DFT results

antifluorite SnMg$_2$ in Fm$\bar{3}$m, under an applied pressure of 2 GPa / r²SCAN (remark: without LO-TO splitting) / highest zone-center phonon frequency 238 cm-1; vs measured: SnMg2 (antifluorite, Fm-3m) at ambient pressure: highest zone-centre phonon 221 cm⁻¹ (ceramic, 300 K, Raman spectroscopy)